Crystal  Symmetry  Method  Energy of formation [eV/atom]  experiment
Fe3Al2Ge  P63/mmc  r²SCAN  -0.1  -
hexagonal NaSrSb  P$\bar{6}$2m  r2SCAN+rVV10  -1.0  -
Gd3O4  P-3m1  r²SCAN  -3.5  -
triclinic IrMo$_3$Te$_5$  P$\bar{1}$  r2SCAN+rVV10  -0.3  -
orthorhombic La$_2$VO$_5$  P2$_1$2$_1$2$_1$  r2SCAN+U  -3.3  -
tetragonal ordered CoGa$_{0.5}$Al$_{0.5}$  P4/mmm  r²SCAN  -0.4  -
orthorhombic LiGaH$_4$  Pnma  r²SCAN  -0.1  -
AlV3S6  P-1  r²SCAN  -1.2  -
Si2Sb3  C2/m  r2SCAN+rVV10  0.1  -
cubic Ti$_3$VRu$_8$Ge$_4$  Pm$\bar{3}$m  r²SCAN  -0.7  -
monoclinic YVI$_5$  P2/c  r2SCAN+U+rVV10  -1.2  -
tetragonal Cr(OH)Cl$_2$·H$_2$O  I4$_1$  r2SCAN+U  -1.3  -
hexagonal Y$_8$Si  P$\bar{6}$2m  r²SCAN  -0.2  -
cubic MgAl$_6$P$_4$Te$_4$  F$\bar{4}$3m  r2SCANh  -0.7  -
hexagonal BaMoO$_3$  P6$_3$/mmc  r²SCAN  -2.6  BaMoO3 (Pm-3m): formation enthalpy = -1227 kJ/mol (give or take 0.031, at 298 K, by bomb calorimetry and emf)
triclinic CuNi$_2$CrO$_6$  P$\bar{1}$  r2SCAN+U  -1.3  -